Computed values

Calculations on CsInCl3 [I4/m] (on the r2SCAN+rVV10 structure) with B3LYP yield a calculated band gap of 2.97 eV. When it is measured, the optical gap is 3.0 eV (charge-ordered distorted double perovskite, 300 K, optical absorbance).